Calculated properties

Task: estimate the MACE-MPA-0 (machine-learned potential) result for cubic PbKCl₃ (remark: without LO-TO splitting).
Answer: highest-frequency Γ mode without LO–TO splitting 125 cm-1

Q: What does DFT-PBE give for ZrSiO₄ (zirconium silicate) in P4/nbm?
A: The computed lowest direct bandgap is 3.398 eV.

Task: estimate the MACE-MPA-0+D3(BJ) (machine-learned potential) result for YSc2InN4 in I-4m2 (-1% biaxial strain in the (001) plane).
Answer: energy relative to the unstrained structure 3.073 meV atom⁻¹ and average in-plane stress (tensile positive) -4.052 GPa

Q: What does DFT-PBE give for NiSr₂TeO₆ in I4/m (+0.5% uniaxial strain along [001]) (remark: not the ground state)?
A: The maximum local spin moment is 1.550 μ_B, the energy relative to the unstrained structure is 0.152 meV atom⁻¹ and the tension-positive uniaxial stress is 0.628 GPa.

Task: estimate the DFT (LDA) result for Ge₇Si₃ in R3m.
Answer: harmonic mean of the directional hole effective masses 0.116 m_e

Task: estimate the HSE06@PBE result for SnZrHfO₆ in P3m1.
Answer: computed VBM–CBM gap 3.8 eV

Task: estimate the GW (G₀W₀@PBE) result for MgHgSe2 in P3m1.
Answer: computed lowest direct bandgap 0.818 eV

Q: What does DFT-PBE give for a nanosheet of SnGeSb₄Te₈ (-1% uniaxial strain along a shortest lattice vector)?
A: The harmonic mean of the directional hole effective masses is 0.402 m_e, the energy relative to the unstrained structure is 0.678 meV atom⁻¹ and the uniaxial stress (tension positive) is -0.799 N/m.

Task: estimate the DFT-r2SCAN result for In₂ClI in P4/mmm.
Answer: harmonic mean of the directional hole effective masses 0.235 m_e, isotropic shear modulus μ (Hill approximation) 5.20 GPa, Hill-averaged Young's modulus 14.19 GPa, C11 25.30 GPa and C12 20.27 GPa

Q: What does DFT-PBEsol give for a nanosheet of VZrHfSe₆ (+0.5% biaxial strain in its plane) (remark: doubtful)?
A: The work function is 5.5 eV.

Q: What does AM05 give for Ni₃PtSi₄ in Pm?
A: The N(E) within ~0.2 eV of E_F is 0.263 states/eV per atom.

Task: estimate the DFT (LDA) result for Ga₂Ca₃O₅Cl₂ in I4/mmm.
Answer: electron band mass 0.55 m_e

Task: estimate the DFT-PBEsol result for HfLi₅NAs₂ in P4/mmm (remark: without LO-TO splitting).
Answer: highest-frequency Γ mode without LO–TO splitting 614 cm-1

Q: What does DFT-PBE give for Zn₂HgCdS₄ in P3m1 (-3% biaxial strain in the (0001) plane)?
A: The electron band mass is 0.10 m_e.

Q: What does revPBE give for HfMoN2 in P-3m1 (remark: doubtful: it includes the strain energy of another functional's geometry)?
A: The formation enthalpy is -0.9 eV per atom.

Task: estimate the LAK result for SnTiBa₂O₆ in P4/mmm (at 4 GPa) (remark: doubtful).
Answer: harmonic mean of the directional hole effective masses 1.176 m_e

Task: estimate the DFT (LDA) result for GaInSeTe in P-6m2 (remark: doubtful: it includes the strain energy of another functional's geometry).
Answer: formation enthalpy -0.4 eV per atom

Task: estimate the DFT-PBE result for Nd₂CuO₄ (neodymium cuprate) in I4/mmm.
Answer: volume per atom 13 Å3/atom
When it is measured, the volume is 13.45 Å³/atom (20 K, diffraction).

Task: estimate the MACE-MPA-0 (machine-learned potential) result for Sn₂Si₆C₇Ge in P3m1.
Answer: formation enthalpy 0.2 eV per atom

Q: What does DFT-PBEsol give for RuTiSr₂O₆ in I4/m (remark: doubtful: it includes the strain energy of another functional's geometry)?
A: The formation enthalpy is -2.6 eV per atom.

Task: estimate the DFT-HSE06 result for Sn₂Cs₂Cl₃Br₃ in Pmm2.
Answer: computed VBM–CBM gap 1.4 eV
In the lab, CsSnCl1.5Br1.5 (alloy, Pm-3m) shows a band gap of 2.26 eV (diffuse reflectance).

Task: estimate the DFT-PBEsol result for AlInPAs in P3m1.
Answer: lowest Γ-point phonon frequency excluding acoustic modes (imaginary reported as negative) 57.55 cm-1

Q: What does DFT-PBE give for EuPd2Ge2 in P4/nmm (at 8 GPa)?
A: The net magnetic moment μ is 1.4 μB/atom.

Q: What does Tersoff (force field) give for Ge3Si in P3m1 (-1.5% biaxial strain in the (0001) plane)?
A: The energy relative to the unstrained structure is 6.099 meV atom⁻¹ and the average in-plane stress (tensile positive) is -3.036 GPa.